Computed values

Compound	Space group	Case	Method	Result	expt.
hafnium silicate (HfSiO$_4$)	F$\bar{4}$3m, no. 216	uniaxial [110] strain of +2.4%, laterally clamped	r2SCAN	static dielectric constant κ 4	unstrained HfSiO4 (I41/amd): static permittivity 9.71 (powder, LCR meter at 1 MHz)
Fe4Co8Al3Si	Pm-3m	-	PET-OMat-S (machine-learned potential)	polycrystalline P-wave velocity 6.752 km/s; transverse sound velocity v$_t$ of the polycrystalline aggregate 3.639 km/s; θ$_D$ from elastic constants 536.7 K	-